With hybrid DFT (HSE06), we obtain for hexagonal AmI$_{3}$ in P6$_{3}$/m, no. 176 a cell volume per atom of 37.8 Å³/atom.
With DFT (r2SCAN), we obtain for rhombohedral Cu$_{5}$Ni in R32, no. 155 a cell volume per atom of 11.2 Å³/atom.
Calculations on A15 RhCr$_{3}$ ((001) biaxial strain, ε = -1%) with DFT (r2SCAN) yield a cell volume per atom of 12.0 Å³/atom.
Calculations on orthorhombic CoNbGe in Pnma, no. 62 with PET-MAD-S 1.6 (machine-learned potential) yield a cell volume per atom of 14.0 Å³/atom.
Calculations on cubic PtCoMnMg in F$\bar{4}$3m, no. 216 with hybrid DFT (HSE06) yield a magnetic moment of 1.42 μB per atom.
With PET-OMat-S (machine-learned potential), we obtain for monoclinic Pb$_{5}$SnSeTe$_{5}$ in Pm, no. 6 a Voigt–Reuss–Hill shear modulus of 11.28 GPa, a Hill Young's modulus E$_{H}$ of 30.20 GPa, a Poisson's ratio (Voigt–Reuss–Hill average) of 0.339, a polycrystalline longitudinal sound velocity of 2.479 km s⁻¹, a transverse sound velocity v$_{t}$ of the polycrystalline aggregate of 1.223 km s⁻¹ and a Θ$_{D}$ (elastic) of 125.8 K.
Calculations on tetragonal In$_{2}$AuPd$_{2}$Co in P$\bar{4}$m2, no. 115 with DFT (r2SCAN) yield a cell length a of 3.887 angstrom, a lattice constant c of 6.963 angstrom, a theoretical density of 11.02 g/cm³ and a mean nearest-neighbour distance of 2.717 angstrom.
With DFT (PBEsol), we obtain for rhombohedral Sn$_{4}$PbS$_{5}$ in R$\bar{3}$m, no. 166 (+1.2% axial strain in the [0001] direction) a mean ε$_{trans}$ of -0.422 %.
With r²SCAN-L, we obtain for monoclinic NiPd$_{2}$RuSi$_{4}$ in Pm, no. 6 a calculated energy band gap of 0.00 eV.
With DFT (r2SCAN), we obtain for monoclinic KSbF$_{4}$ in C2, no. 5 (remark: doubtful: two programs disagree under PBEsol) an electron effective mass of 1.52 m0.
Calculations on trigonal Ag$_{2}$SrSeTe in P3m1, no. 156 ((10$\bar{1}$0) biaxial strain, ε = -3%) with hybrid DFT (HSE06) yield a calculated energy band gap of 1.17 eV.
With HISS, we obtain for PdAuSn6 in R-3 a cell volume per atom of 24.4 Å³/atom.
Experiment gives unstrained PbCsBr3 (Pnma) a volume of 39.66 Å³/atom (293 K, diffraction). Calculations on β-PbCsBr$_{3}$ (-2% axial strain in the [001] direction) with hybrid DFT (HSE06) yield a cell volume per atom of 41.0 Å³/atom.
With DFT (PBEsol), we obtain for cubic Al$_{4}$Rh$_{7}$CoMn$_{4}$ in P$\bar{4}$3m, no. 215 a magnetic moment of 1.02 μB per atom.
With DFT (r2SCAN), we obtain for triclinic AlZnMg$_{2}$ in P1, no. 1 a theoretical density of 3.156 g/cm³, a mean nearest-neighbour distance of 2.716 angstrom, a cell length a of 7.059 angstrom, a cell parameter along the b axis of 7.078 angstrom and a lattice constant c of 7.125 angstrom.
With DFT (r2SCAN), we obtain for orthorhombic CoHfSi in Pnma, no. 62 (under +3.6% shear between [001] and [100]) a density of states within about 0.4 eV of the Fermi energy of 0.641 states/eV per atom, an elastic strain energy of 7.319 meV atom⁻¹ and a shearing stress (τ) of 4.509 GPa.